First-principles data

Formula	Space group	Case	experiment	Functional	Remark	Volume [Å³/atom]
Mg₂Zn₃SeSTe₃	C222₁, #20	-	-	DFT (PBEsol)	-	27
TaMoRh₂	P4/mmm, #123	-	-	SevenNet-l3i5 (machine-learned potential)	-	15
InGa₂TeSe₂	P3m1, #156	-	-	HSE06+D3	-	29
Ru₄CoIr₇	C2, #5	ε_[010] = -2.4%, uniaxial	-	hybrid DFT (HSE06)	-	13
Sn₅SSe₄	C2/m, #12	6 GPa	-	DFT (r2SCAN)	-	24
SiGe₇	Cm, #8	-	-	GFN1-xTB (tight binding)	-	24
K2NiF4-type rubidium tetrafluorozincate	I4/mmm, #139	-	-	hybrid DFT (HSE06)	-	17
TiPt2Se3Te3	P3m1	-	-	rVV10	-	25
Mg₂Al₂Se₃Te₂	P3̄m1, #164	-	-	HSE06+D3	-	26
Li₂Ga₂O₃Te	C2, #5	-	-	vdW-DF3-opt2	-	17
Co₃PdGe₄	C2/m, #12	-	-	DFT (PBEsol)	-	14
MnOsSi2	P21	-	-	PET-OMat-S (machine-learned potential)	-	13
Ca₈Bi₃PO₂	Amm2, #38	-	-	MACE-MPA-0 (machine-learned potential)	-	26
Li₄CdN₂	C2/m, #12	(0001) plane strained biaxially by -1.2%	-	DFT (PBEsol)	-	11
AlB2-type ZrB2	P6/mmm	+2% uniaxial strain along [0001]	unstrained ZrB2 (P6/mmm): volume 10.18 Å³/atom (diffraction)	DFT (r2SCAN)	-	10
MnCuZn₆	P4/mmm, #123	-	-	DFT (PBEsol)	-	13
cesium lead bromide	P4/mbm, #127	-	CsPbBr3 (Pnma): volume 39.66 Å³/atom (293 K, diffraction)	PET-OMAD-S (machine-learned potential)	-	39
CoCuInSb	P2/m, #10	ε_[010] = +0.8%, uniaxial	-	DFT (r2SCAN)	-	18
Mn₂Al₂Si	P3̄m1, #164	-	-	mBEEF	-	14
Gd₂CrO₆	I4̄2m, #121	-	-	DFT (PBEsol)	-	14
cubic barium stannate	Pm3̄m, #221	2 GPa	BaSnO3 (Pm-3m) at ambient pressure: volume 13.87 Å³/atom (diffraction)	DFT (PBEsol)	-	14
niccolite (nickel arsenide)	-	-	volume 14.07 Å³/atom (diffraction)	DFT (PBEsol)	-	14
HfS5	Cmcm	-	-	rev-vdW-DF2	-	22
Mg₂ScBiO₆	R3, #146	-	-	MS0	-	12
CaPdSb	P6₃/mmc, #194	-	-	r2SCAN+SOC	-	24
YbIn₂O₄	C2/m, #12	-	-	DFT (PBEsol)	-	14
B₃P₂As	Pmm2, #25	4 GPa	-	DFT (PBEsol)	-	12
Ti₂MnFe	Pm3̄m, #221	-	-	DFT (PBEsol)	-	13
Al2OTe2	Imm2	-	-	DFT (PBEsol)	-	28
CrAl₈	I4/mmm, #139	-	-	DFT (r2SCAN)	doubtful	16
Pt₃PdSe₈	R3̄m, #166	-	-	BEEF-vdW	-	25
TiSnPt₂S₈	C2/m, #12	-	-	PET-OMAD-S+D3(BJ) (machine-learned potential)	-	19